Calculated properties

HSE03 predicts that zinc-blende GaSb (space group F-43m) has a computed band gap of 0.31 eV. In the lab, it shows a band gap of 0.75 eV (zincblende, 300 K). DFT-LDA gives a sheet of Ge2S2TeSe a computed band gap of 0.00 eV. HSE06@PBE gives a nanosheet of gallium(II) sulfide (space group R-3m) (1 layer thick) a computed band gap of 3.45 eV. In the lab, GaS (3-layer polytype, R-3m) shows a band gap of 2.55 eV (film, room-temperature photoluminescence). DFT-LDA predicts that wurtzite aluminum phosphide has a computed band gap of 1.79 eV. Experimentally, AlP (F-43m) has a band gap of 2.45 eV (300 K, indirect absorption edge). DFT (PBE) gives the (100) surface of Sr2TiSnO6 (space group I4/m) (11.3 Å film) a computed band gap of 2.63 eV. PBE0@PBE predicts that the (11-20) surface of CuPt-type InAlP2 (thickness t = 6.0 Å) has a computed band gap of 1.88 eV. Measurements on In0.5Al0.5P (zincblende random alloy, F-43m) find a smallest direct gap of 2.6 eV (film, low-temperature optical absorption). DFT (PBE) gives the (10-10) surface of wurtzite aluminum arsenide (thickness t = 10.5 Å) a computed band gap of 1.56 eV. Measurements on bulk AlAs (zinc blende, F-43m) find a band gap of 2.2 eV (300 K). r2SCAN meta-GGA gives the (001) surface of KSbS2 (space group C2/c) (thickness t = 11.9 Å) a computed band gap of 1.68 eV. Experiment gives bulk KSbS2 (C2/c) a band gap of 1.67 eV (polycrystal, 300 K, database entry flagged as not calculated). DFT (PBE) predicts that a (100) film of VReSi4 (about 8 Å thick ({001} on the underlying tetragonal axes), with Sn for the outermost Si) has a computed band gap of 0.00 eV. HSE06 hybrid DFT gives titanium tetrachloride (space group P2/c) a computed band gap of 3.67 eV. HSE06 hybrid DFT gives GeSc2SeTe3 (space group Imm2) a computed band gap of 0.97 eV. HSE06@PBE predicts that the (11-20) surface of CdZnSe2 (space group P3m1) (thickness t = 4.1 Å) has a computed band gap of 3.37 eV. In the lab, bulk CdZnSe2 (alloy, F-43m) shows a band gap of 2.1 eV (experimental value quoted from Adachi's 2009 compilation). HSE06 hybrid DFT gives Pb2NbTiO6 (space group Pmm2) a computed band gap of 0.00 eV. rev-vdW-DF2 gives a thin (110)-oriented layer of TiFe (roughly 8 Å in thickness, outermost Fe sites occupied by Co) a computed band gap of 0.00 eV. LDA (VWN) predicts that Janus SnSSe (space group P3m1) has a computed band gap of 0.59 eV. In the lab, SnSSe (alloy, P-3m1) shows a band gap of 1.59 eV (nanostructure, diffuse reflectance). HSE06+D3(BJ) predicts that InSe (space group R3m) has a computed band gap of 1.05 eV. Experimentally, it has a band gap of 1.29 eV (γ). HSEsol gives YScAl2N4 (space group Pmmm) a computed band gap of 1.84 eV. HSE06@PBE predicts that a sheet of BiSb3Se3Te3 (space group Cm) (1 layer) has a computed band gap of 1.20 eV. HSE06 hybrid DFT gives GeSb2Se2Te2 (space group R3m) a computed band gap of 0.38 eV. HSE06 hybrid DFT predicts that the (001) surface of TiGe2O6 (space group C2) (thickness t = 5.9 Å) has a computed band gap of 4.42 eV. DFT (PBEsol) predicts that zirconium silicate (space group C2) has a computed band gap of 3.92 eV. In experiments on ZrSiO4 (amorphous), the band gap is 6.0 eV. RPBE gives Cu4Zn2HfTiSe8 (space group C2) a computed band gap of 0.77 eV. DFT (PBEsol) predicts that the (001) surface of RhNiAs (space group P4/nmm) (thickness t = 12.2 Å) has a computed band gap of 0.00 eV. DFT-LDA gives CdZnS2 (space group P3m1) a computed band gap of 1.17 eV. HSE06 hybrid DFT predicts that the (010) surface of Cd3SSeTe (space group Cm) (thickness t = 8.8 Å) has a computed band gap of 2.31 eV. LDA+SOC gives a thin (110)-oriented layer of mercury selenide (with a thickness of about 9 Å) a computed band gap of 0.49 eV. HSE06@PBE gives the (11-20) surface of MgCdTe2 (space group P3m1) (thickness t = 4.5 Å) a computed band gap of 3.39 eV. DFT-LDA gives a (110) film of PtCdPb (about 9 Å thick, with Hg for the outermost Cd) a computed band gap of 0.00 eV. vdW-DF-cx predicts that α-gallium nitride has a computed band gap of 1.96 eV. In the lab, it shows a band gap of 3.44 eV (2H, direct). HSE06 hybrid DFT gives the (110) surface of chalcopyrite copper gallium diselenide (space group I-42d) (thickness t = 8.0 Å) a computed band gap of 2.00 eV. As measured, bulk CuGaSe2 (I-42d) has a band gap of 1.6 eV. HSE06@PBE gives Na2Te (space group Fm-3m) a computed band gap of 2.84 eV. PBE+D2 gives orthorhombic magnesium silicon nitride (space group Pna21) a computed band gap of 4.14 eV. Experiment gives it a band gap of 5.6 eV (wurtzite-type superstructure, orthorhombic, powder, X-ray absorption and emission spectroscopy).